monoclinic Ir4Li3Te12Zr2 (P2/m) | r2SCAN+D4 | V/N 25.3 Å^3/atom
monoclinic Nb3O9Y (P21) | r²SCAN | V/N 12.4 Å^3/atom
monoclinic BIr24Zn24 (Pm) | r²SCAN | enthalpy of formation -0.21 eV per atom
Na2FeAlO4 (Pc), (110) surface | r2SCAN+U (remark: may be polar) | surface energy 1.22 J m⁻²
Ta28HgTe4Se4 (Cmcm) | r2SCAN+rVV10 | V/N 19.9 Å^3/atom
rhombohedral Bi2Cs3Cu3O6 (R-3m) | r2SCAN+rVV10 | V/N 22.4 Å^3/atom
Y7As3Se6 (C2/m), Cl on Se's site | derived from HSE06, and from a hydrogen-like model (on r2SCAN+rVV10's band mass), and from the study of a defect (r2SCAN+rVV10, against HSE06's band edges) | formation energy ΔEf of the ionised Cl impurity at EF = EC -0.49 eV
orthorhombic CrGaMo2O8 (Immm) | r2SCAN+U | density ρ 5.78 g/cc
orthorhombic ordered InSe0.25S0.75 (Pmn21) | r2SCAN+rVV10 | density ρ 4.36 g/cc | energy above the convex hull of competing phases 143 meV atom⁻¹ | E_coh 3.36 eV per atom
trigonal C7Te2Zr8 (P-3m1) | r²SCAN | magnetization M 0.00 μB per atom
orthorhombic F3HgRb (Pnma) | r2SCAN+rVV10 | bulk modulus K 57 GPa
Ni8SiSe15 (Cm) | r²SCAN | magnetization M 0.00 μB per atom
tetragonal Ce4NiSb4 (I-42m) | DFT-LDA | bulk modulus K 71 GPa
monoclinic O9Ru2Si2 (Cm) | r2SCAN+rVV10 | V/N 12.4 Å^3/atom
NiTiTeO6 (P-31c) | r2SCAN+U | maximum local moment m_max 1.76 μ_B | Js 0.00 T | ferromagnetic stabilization energy relative to the lowest competing magnetic order -4 meV per magnetic atom
monoclinic Zr4O6(OH)4·H2O (C2/c) | r²SCAN | enthalpy of formation -2.55 eV per atom
cubic HgNNi3 (Pm-3m) | r²SCAN | enthalpy of formation -0.02 eV per atom
orthorhombic ordered Ge0.875Si0.125O2 (Cmmm) | r2SCAN+rVV10 | density ρ 6.06 g/cc | energy above the convex hull of competing phases 19 meV atom⁻¹ | E_coh 5.31 eV per atom
orthorhombic GeSe (Cmcm) | r2SCAN+rVV10 | enthalpy of formation -0.21 eV per atom [expt.: GeSe (Pnma): formation enthalpy = -0.261 eV/atom (298.15 K, fluorine combustion calorimetry)]
Ge7Se12Cl4 (P-4) | r2SCAN+rVV10 | G 10 GPa | Young's modulus (Y) 26 GPa
PbFCl-type FLaS | r²SCAN | computed band gap Eg 1.87 eV [expt.: band gap = 2.71 eV (powder, diffuse reflectance)]
rhombohedral AuInS2 (R-3m) | HSE | computed smallest direct gap 2.06 eV | computed band gap with SOC 1.81 eV
cubic Al2Hf (Fd-3m) | r²SCAN | density ρ 7.55 g/cc | energy above the convex hull of competing phases -48 meV atom⁻¹ | E_coh 5.06 eV per atom | D(EF) 0.22 per eV per atom [expt.: Al2Hf (P63/mmc): density = 7.532 g/cm³ (X-ray)]
monoclinic Bi6N8O32RhTh (Cm) | r2SCAN+rVV10 (remark: the magnetic order is undecided) | maximum local moment m_max 2.19 μ_B | Js 0.06 T | ferromagnetic stabilization energy relative to the lowest competing magnetic order 0.0 meV per magnetic atom